Li2CoSiO4 (space group Pmn21) by r²SCAN+U → maximum local magnetic moment 2.51 μB, volume magnetization μ_0M 0.00 T, ferromagnetic stabilization energy relative to the lowest competing magnetic order -5 meV per magnetic atom
EuNi4As2 (space group P42/mnm) by r²SCAN+rVV10 → shear modulus G 66 GPa, modulus of elasticity in tension 171 GPa
Ag2In2TeSe3 (space group #5) by DFT-HSE06 → computed direct band gap 0.93 eV, computed band gap with SOC 0.82 eV
gallium antimonate (GaSbO4) (space group #65) by r²SCAN+rVV10 → crystal density 6.58 g/cm3, formation energy ΔE_cp relative to the most competing phases -103 meV/atom, atomization energy per atom 4.69 eV/atom; vs lab value: GaSbO4 (rutile, P42/mnm): density = 6.54 g/cm³
CuAu-type copper gallium ditelluride by DFT-HSE06 → computed electronic band gap 0.7 eV; vs lab value: CuGaTe2 (I-42d): band gap = 1.24 eV (300 K, p-type)
NaPt2Se3 (space group #186) by r²SCAN+rVV10 → shear modulus G 19 GPa, modulus of elasticity in tension 49 GPa
Hf2ZrN (space group #65) by DFT-r2SCAN → ΔH_f -1.1 eV/atom
BaAs2P (space group #12) by r²SCAN+rVV10 → shear modulus G 26 GPa, modulus of elasticity in tension 65 GPa
Mo2NiP (space group #11) by DFT-r2SCAN → V/N 13 Å3/atom
CuGa3As2Te2 (space group P-4m2) by DFT-HSE06 → computed direct band gap 0.93 eV
Y2P4O13 (space group C2221) by r²SCAN+rVV10 → V/N 14 Å3/atom; vs lab value: volume = 13.56 Å³/atom (diffraction)
La3AsS6 (space group #36) by DFT-HSE06 → computed direct band gap 2.85 eV, computed band gap with SOC 2.70 eV
ZnRhB4C16N16 (space group #12), (112) surface plane by r²SCAN+rVV10 → surface energy 0.3 J m⁻²
CaZn2Ga (space group Amm2) by DFT-r2SCAN → ΔH_f -0.4 eV/atom
Ag2BeGeS4 (space group #82) by r²SCAN+rVV10 → crystal density 4.53 g/cm3, formation energy ΔE_cp relative to the most competing phases -2 meV/atom, atomization energy per atom 3.86 eV/atom
Ba2Pb(AsO4)2 (space group #166) by HSE06 with spin-orbit coupling → minimum direct gap minus fundamental gap from HSE06 with spin-orbit coupling 0.22 eV, decrease in the HSE06 bandgap on including SOC 0.45 eV
PtGeTe (space group P213) by DFT-r2SCAN → V/N 21 Å3/atom
Ti2GaN MAX phase by r²SCAN, quasi-harmonic to first order → direction-averaged linear expansion coefficient α_L(300 K) computed with the r2SCAN functional 8.0 ppm/K, mean linear CTE (300–1000 K, r2SCAN) 9.3 ppm/K, average Grüneisen parameter at 300 K (r2SCAN) 1.53, isochoric temperature derivative of pressure at 300 K from r2SCAN 4.01 MPa/K
Pb2HgO2I2 (space group #12) by optB86b-vdW → computed electronic band gap 1.7 eV
TaBeB (space group #194) by DFT-r2SCAN → V/N 10 Å3/atom
Hf2NbMn3 (space group #38) by DFT-r2SCAN (remark: the magnetic order is undecided) → maximum local magnetic moment 3.26 μB, volume magnetization μ_0M 0.00 T, absolute spin polarisation at the Fermi level 0.00 %
LaHfSbO6 (space group P312) by DFT-r2SCAN → V/N 14 Å3/atom
ErFeIr (space group #74), (011) surface plane by DFT-r2SCAN → work function Φ 3.3 eV
A15 V3Ir (space group #223) by r²SCAN+rVV10 → K_0 263 GPa